Simulation summary

Formula, Symmetry, Functional, Calculated electronic band gap [eV], lab value
MgNb2O6, P2/c, DFT (r2SCAN), 0.84, "MgNb2O6 (Pbcn): optical gap 4.2 eV (single crystal, 15 K, optical absorption edge)"